DFT results

Crystal  Space group  Theory  Mean atomic volume [Å³ per atom]  experiment
Zr8C3N2  C2/m, no. 12  r2SCAN  15.7  -
CuCoO2 delafossite  -  PET-OMAD-S (machine-learned potential)  9.6  volume = 10.05 Å³/atom (diffraction)
NbCuSn  Pnma, no. 62  r2SCAN  17.1  -
BaO6Br2  C2/c, no. 15  r2SCAN  18.2  volume = 17.99 Å³/atom (diffraction)